PBE gives tetragonal CuF4Mn (I4/mcm, #140) a magnetic moment of 0.67 μB/atom.
DD-r2SCANH with spin-orbit coupling predicts that trigonal AuLu2NaO4 (P-3m1, #164) has a computed band gap of 4.15 eV.
HSE06 with spin-orbit coupling gives monoclinic BrI3Ta (Pm, #6) a Rashba coefficient of the conduction edge in HSE06 of 0.04 eV Å, a valley splitting of the valence edge in HSE06 of 0.000 meV and an excess of the least direct gap over the band gap with spin-orbit coupling in HSE06 of 0.39 eV.
HSE06 predicts that RbBa2Nb3O10 (Cm) has a computed least direct gap of 3.74 eV.
HSE06 predicts that orthorhombic BaMgSi (Pnma, #62) has a computed least direct gap of 0.35 eV.
PBE with spin-orbit coupling, self-consistent predicts that tetragonal AlFe2Ir2 (I4/mmm, #139) has a self-consistent anisotropy constant K in PBE of 9.70 MJ/m³ and a self-consistent anisotropy energy per magnetic atom in PBE of 1.000 meV.
r²SCAN predicts that tetragonal Au2Ge2Th (I4/mmm, #139) has a formation energy of -0.47 eV/atom.
r2SCAN+rVV10 predicts that tetragonal cesium calcium chloride (I4/mcm, #140) has a computed band gap of 6.12 eV.
PBE predicts that CsYbCl3 (Imma) has a volume of 32.8 Å³/atom.
r²SCAN predicts that monoclinic Ag5Fe3Ga2S10 (Pm, #6) has a largest atomic moment of 3.44 μB, a magnetisation of 0.00 T and a lead of parallel spins over the best other order of -406 meV per magnetic atom.
r2SCAN+rVV10 gives B2SeS (P2/m) a volume of 15.0 Å³/atom.
r²SCAN gives monoclinic C4N4Na6 (C2/m, #12) a computed band gap of 3.91 eV.
HSE06 predicts that LiZn2BO4 (I-42m) has a computed least direct gap of 4.93 eV.
r2SCAN+U gives monoclinic F15Fe4Mn (C2/c, #15) a spin polarisation of a current along its best direction of 0.0 %, a largest altermagnetic splitting of 0.00 eV, a mean altermagnetic splitting of 0.000 eV and a lead of the best altermagnetic order over the best other of -5.9 meV per magnetic atom.
PBE gives orthorhombic BC2V3 (Cmcm, #63) a volume of 9.1 Å³/atom.
LDA predicts that LiCu2Si (Fm-3m) (compare: elements) has a volume in LDA of 11.04 Å³ per atom and a formation energy in LDA of -0.275 eV per atom. As measured, it has a volume of 12.04 Å³/atom (diffraction).